Calculated properties

Calculations on Ni4SiPd3 (space group Pm) with PET-OMat-S (machine-learned potential) yield a G_Hill of 40.24 GPa, a VRH Young's modulus of 112.3 GPa, a Poisson's ratio from the Hill-averaged bulk and shear moduli of 0.395, a polycrystalline longitudinal sound velocity of 4.921 km s⁻¹, a polycrystalline shear wave velocity of 2.051 km s⁻¹ and an elastic Debye temperature θD of 296.6 K.
Calculations on Au2Se3 (space group Fdd2) with MACE-MPA-0 (machine-learned potential) yield a G_Hill of 10.60 GPa, a VRH Young's modulus of 28.63 GPa, a Poisson's ratio from the Hill-averaged bulk and shear moduli of 0.350, a polycrystalline longitudinal sound velocity of 2.386 km s⁻¹, a polycrystalline shear wave velocity of 1.145 km s⁻¹ and an elastic Debye temperature θD of 129.5 K.
With MACE-MPA-0 (machine-learned potential), we obtain for PdIrSi2 (space group Pmn2_1) a G_Hill of 76.81 GPa and a VRH Young's modulus of 201.3 GPa.
Calculations on CaCdCl4 (space group P2/m) with PBE+D3(BJ) yield a G_Hill of 9.05 GPa, a VRH Young's modulus of 23.25 GPa and a Poisson's ratio from the Hill-averaged bulk and shear moduli of 0.285.
Calculations on Zn2Th (space group P6/mmm) with PET-OMat-S (machine-learned potential) yield a G_Hill of 35.94 GPa, a VRH Young's modulus of 92.51 GPa, an elastic stiffness constant C11 of 135.4 GPa, an elastic stiffness constant C12 of 47.23 GPa, an elastic stiffness constant C13 of 54.00 GPa and an elastic stiffness constant C33 of 84.55 GPa.
Calculations on platinum silicide (space group P6_3/mmc) with PET-OMAD-S (machine-learned potential) yield a G_Hill of 56.14 GPa, a VRH Young's modulus of 152.9 GPa, a relative total energy (Pnma phase taken as zero) of 121.1 meV/atom, a Poisson's ratio from the Hill-averaged bulk and shear moduli of 0.362, a polycrystalline longitudinal sound velocity of 4.684 km s⁻¹ and a polycrystalline shear wave velocity of 2.179 km s⁻¹.
With DFT (r2SCAN), we obtain for rock-salt ScN (space group Fm-3m) a G_Hill of 169.5 GPa, a VRH Young's modulus of 402.4 GPa, an elastic stiffness constant C11 of 419.9 GPa, an elastic stiffness constant C12 of 111.3 GPa and an elastic stiffness constant C44 of 180.5 GPa.
Calculations on Al3NP2 (space group I-4m2) with DFT (r2SCAN) yield a G_Hill of 63.66 GPa, a VRH Young's modulus of 161.2 GPa, an elastic stiffness constant C11 of 218.8 GPa, an elastic stiffness constant C12 of 52.70 GPa and an elastic stiffness constant C13 of 87.39 GPa.
Calculations on Hg6S2Se3Te (space group P3m1) with MACE-MPA-0 (machine-learned potential) yield a G_Hill of 13.18 GPa, a VRH Young's modulus of 35.64 GPa, an elastic stiffness constant C11 of 57.94 GPa, an elastic stiffness constant C12 of 33.63 GPa, an elastic stiffness constant C13 of 27.28 GPa and an elastic stiffness constant C33 of 70.12 GPa.
With DFT (PBE), we obtain for zinc-blende GaAs (space group F-43m) a G_Hill of 40.52 GPa, a VRH Young's modulus of 99.41 GPa, an elastic stiffness constant C11 of 99.04 GPa, an elastic stiffness constant C12 of 41.39 GPa, an elastic stiffness constant C44 of 50.91 GPa and a Poisson's ratio from the Hill-averaged bulk and shear moduli of 0.227. In the lab, it shows a shear modulus of 46.6 GPa, a Young's modulus of 120 GPa (zincblende), a C11 of 118.8 GPa (zinc blende), a C12 of 53.72 GPa (β-ZnS type, single crystal, 298 K), a C44 of 59.4 GPa (zinc blende) and a Poisson's ratio of 0.23.
With PET-MAD-S 1.6 (machine-learned potential), we obtain for SiGe (space group P3m1) a G_Hill of 49.80 GPa, a VRH Young's modulus of 123.0 GPa, an elastic stiffness constant C11 of 149.5 GPa, an elastic stiffness constant C12 of 50.69 GPa, an elastic stiffness constant C13 of 30.00 GPa and an elastic stiffness constant C33 of 177.7 GPa.
With PET-MAD-S 1.6 (machine-learned potential), we obtain for Ga2In2S3Se (space group Pm) a G_Hill of 21.10 GPa, a VRH Young's modulus of 50.55 GPa, a Poisson's ratio from the Hill-averaged bulk and shear moduli of 0.198, a polycrystalline longitudinal sound velocity of 3.442 km s⁻¹, a polycrystalline shear wave velocity of 2.112 km s⁻¹ and an elastic Debye temperature θD of 241.0 K.
With PET-OMat-S (machine-learned potential), we obtain for Cu3PAs (space group Pmm2) a G_Hill of 18.55 GPa and a VRH Young's modulus of 51.89 GPa.
With PBEsol+D3(BJ)+SOC, we obtain for ZnTe (space group F-43m) a G_Hill of 24.57 GPa, a VRH Young's modulus of 64.21 GPa, an elastic stiffness constant C11 of 76.10 GPa, an elastic stiffness constant C12 of 45.06 GPa and an elastic stiffness constant C44 of 33.43 GPa. Experiment gives ZnTe (F-43m) a shear modulus of 23.4 GPa, a Young's modulus of 61.1 GPa, a C11 of 72.2 GPa (cubic), a C12 of 40.9 GPa (cubic) and a C44 of 31.2 GPa (300 K).
With SevenNet-l3i5 (machine-learned potential), we obtain for PbLi2TeO6 (space group R3) a G_Hill of 60.51 GPa, a VRH Young's modulus of 150.6 GPa, an elastic stiffness constant C11 of 173.5 GPa, an elastic stiffness constant C12 of 52.76 GPa, an elastic stiffness constant C13 of 63.11 GPa and an elastic stiffness constant C33 of 180.1 GPa.
Calculations on ZnHgTe2 (space group P6_3mc) with MACE-MPA-0+D3(BJ) (machine-learned potential) yield a G_Hill of 15.64 GPa, a VRH Young's modulus of 42.08 GPa, an elastic stiffness constant C11 of 67.65 GPa, an elastic stiffness constant C12 of 39.11 GPa, an elastic stiffness constant C13 of 29.38 GPa and an elastic stiffness constant C33 of 77.81 GPa.